Computed values

According to r²SCAN, BIn3P4 (R-3m) (under 6 GPa) has a density of states within about 0.2 eV of the Fermi level of 0.379 states/eV per atom.

At the HSE level, indium(I) selenide (Fmm2) (under 6 GPa) shows a density of states within about 0.2 eV of the Fermi level of 0.245 states/eV per atom and a mean Fermi velocity of 12.69 10⁵ m/s.

At the HSE level, Ag2MgSe4Te (Imma) (Imma chemical order, 46% hetero-pairs) (remark: doubtful: it includes the strain energy of another functional's geometry) shows a formation energy of -0.36 eV per atom.

According to SevenNet-l3i5 (machine-learned potential), Au4PtY (F-43m) has a lowest optical phonon at the zone centre (negative if imaginary) of -45.34 cm⁻¹.

According to MACE-MPA-0 (machine-learned potential), Sb4TiZr3 (P-6m2) (P-6m2 chemical order, 0% hetero-pairs) has a formation energy of -0.60 eV per atom.

According to MS-PBEl, Ag3Zn (Pm-3m) has a calculated band gap of 0.00 eV.

According to GGA-PBEsol, MnS4Y2 (Fd-3m) ([001] axis strained uniaxially by +2%) has a uniaxial stress, positive in tension of 1.148 GPa.

At the r²SCAN level, Al2C2Cr3Nb (P3m1) (remark: doubtful: the average over energy may be far from the value at the Fermi level itself, and can even change the other way) shows a density of states within about 0.2 eV of the Fermi level of 0.641 states/eV per atom.

At the HSE06+D3(BJ) level, Ti4GeSe10 (P-3m1) shows a calculated band gap of 0.00 eV.

According to HISS, AgCu2In4 (R-3m) has a volume of 21.0 Å³ per atom.

At the HSE03 level, HfSi4TiZr4 (P4/m) ((001) biaxial strain, ε = +1%) shows a volume of 18.2 Å³ per atom.

According to r²SCAN, Cu3Au-type InPt3 ([110] axis strained uniaxially by +0.8%) has a volume of 16.3 Å³ per atom. Experiment gives unstrained InPt3 (Pm-3m) a volume of 15.86 Å³/atom (diffraction).

At the HSE level, RbKNaAs (P63mc) shows an onset of strong absorption (10 per μm) of 2.019 eV, a reflectance at 589 nm of 30.23 %, a refractive index at 589 nm of 3.300, an extinction coefficient at 589 nm of 0.657, a refractive index at 193 nm of 0.724 and an extinction coefficient at 193 nm of 0.947.

At the PET-OMat-S (machine-learned potential) level, WCo2Ni2Al5 (R3m) shows a volume of 12.7 Å³ per atom.

At the GGA-PBEsol level, O6SbSc2Ti (R3) shows a formation energy of -2.82 eV per atom.

At the HISS level, In3Pd2PtTi3 (P-62m) shows a density of states within about 0.2 eV of the Fermi level of 0.238 states/eV per atom, a spin polarisation near the Fermi level of -54.86 % and a largest spin moment on one atom of 1.041 μB.

At the AM05 level, Cr6InP (Pm-3) (using the Cr6AlP cell parameters) shows a density of states within about 0.2 eV of the Fermi level of 0.706 states/eV per atom.

According to TM, Al3N2Sc9 (P-3m1) (under 4 GPa) (remark: doubtful: the average over energy may be far from the value at the Fermi level itself, and can even change the other way) has a density of states within about 0.4 eV of the Fermi level of 0.757 states/eV per atom.

At the GGA-PBEsol level, Cu3InSe4Sr (Ama2) (using the SrCu3InS4 cell parameters) shows a mean electron effective mass of 0.15 electron masses.

According to DFT-LDA, MnO6PbTe (P312) (remark: not the ground state) has a largest spin moment on one atom of 2.610 μB.

At the PET-OMat-S (machine-learned potential) level, Mg3Pt2Sn2 (R-3m) shows an elastic constant C11 of 136.0 GPa, an elastic constant C12 of 119.0 GPa, an elastic constant C13 of 46.34 GPa, an elastic constant C33 of 105.8 GPa and an elastic constant C44 of 12.89 GPa.

At the GGA-PBEsol level, MnFe3PtNi (Pm) shows a volume of 11.6 Å³ per atom.

At the SevenNet-l3i5 (machine-learned potential) level, Co5Ti (F-43m) shows a bulk modulus of 194 GPa.

At the r²SCAN level, Co6FeMn (Cmmm) shows a net magnetic moment of 2.16 μB per atom.

According to r2SCAN0, Cd3Zn5S4Se4 (P3m1) has a calculated smallest direct gap of 2.715 eV.

At the rVV10 level, C34H54Se2 (P-1) shows a formation energy of -0.17 eV per atom.

According to GGA-PBEsol, InSSc2 (R3m) has a volume of 20.3 Å³ per atom.

According to r²SCAN, HfZrZn2Ga4 (I4/mmm) has a lattice constant a of 5.730 Å, a lattice constant c of 7.953 Å, a density of 8.641 g/cm³, a mean distance to the nearest neighbour of 2.838 Å, a shortest distance from Hf to its first shell of neighbours of 2.838 Å and a longest distance from Hf to its first shell of neighbours of 2.865 Å.

At the rev-vdW-DF2 level, C18H10Cl2N2 (P21/c) (remark: doubtful: it includes the strain energy of another functional's geometry) shows a formation energy of -0.04 eV per atom.

According to r2SCAN+D3(BJ), AgBr4 (C2/m) has a volume of 33.8 Å³ per atom.

At the GGA-PBEsol level, Pb3CdSeTe3 (Cm) (+2% biaxial strain in the (001) plane) shows a mean electron effective mass of 0.17 electron masses.

At the OFR2 level, HfRh3Zr2 (Immm) shows a volume of 17.6 Å³ per atom.